| formula | symmetry | case | method | remark | result | experiment |
|---|---|---|---|---|---|---|
| PtFeNi2 | No. 160 | - | EAM (force field) | - | cell volume per atom 12 Å³/atom | - |
| BCT-zinc(II) oxide | - | P = 3 GPa | LDA | - | cell volume per atom 12 Å³/atom | ZnO (P63mc) at ambient pressure: volume 11.90 Å³/atom (298 K, diffraction) |
| Ge2OF2 | No. 12 | ε_biax = -1.5% in the (001) plane | r²SCAN+rVV10 | - | calculated energy gap 3.3 eV | - |
| zinc blende aluminium phosphide | - | same cell size and shape as GaP | GFN1-xTB (tight binding) | - | v_L (polycrystal) 6.950 km s⁻¹; speed of sound (shear waves, polycrystal) 4.070 km s⁻¹; Debye temperature (elastic) 475.7 K | unstrained AlP (F-43m): Debye temperature 687 K (300 K) |
| K5NaTe3 | No. 189 | - | PBEsol | doubtful: it includes the strain energy of another functional's geometry | heat of formation -0.8 eV/atom | - |
| MnPS3 | - | sheet | r2SCAN | not the ground state | conduction band minimum below the vacuum level 4.9 eV | - |
| Li3RuNi3O8 | R-3m | - | r²SCAN+rVV10 | - | magnetic moment per atom 0.3 μB/atom | - |
| HfTiO4 | P-4m2 | - | r2SCAN | doubtful: it includes the strain energy of another functional's geometry | heat of formation -3.5 eV/atom | HfTiO4 (orthorhombic alpha-PbO2 type, disordered, Pbcn): formation enthalpy -2034 kJ/mol (powder, 298 K, oxide-melt solution calorimetry with tabulated oxide enthalpies) |
| BiSbO4 (bismuth antimonate) | No. 115 | P = 15 GPa | LDA | - | cell volume per atom 11 Å³/atom | BiSbO4 (C2/c) at ambient pressure: volume 12.86 Å³/atom (293 K, diffraction) |
| GaAl2 | No. 164 | [0001] axis strained by +3%, remaining dimensions unchanged | PBE | without LO-TO splitting | ω_max(Γ) 230 cm-1 | - |
| LiV2O4 spinel | - | - | r2SCAN | - | magnetic moment per atom 0.4 μB/atom | - |
| K4Ag2AsBi | No. 38 | - | LDA | - | hole effective mass m_h* harmonically averaged over directions 1.452 m0 | - |
| Nb2Mo2O11 | No. 166 | same cell size and shape as V2Mo2O11 | LDA+U | - | average electron effective mass 0.58 m0 | - |
| ordered GaP0.5As0.5 | No. 166 | - | r2SCAN | - | N(E) within ~0.2 eV of E_F 0.431 states/eV per atom; mean Fermi velocity ⟨v_F⟩ 8.385 10⁵ m/s | - |
| cubic germanium monotelluride | - | - | SCAN | - | cell volume per atom 26 Å³/atom | volume 27.27 Å³/atom (diffraction) |
| BiAlO3 | No. 194 | - | mBJ | - | calculated energy gap 2.6 eV | - |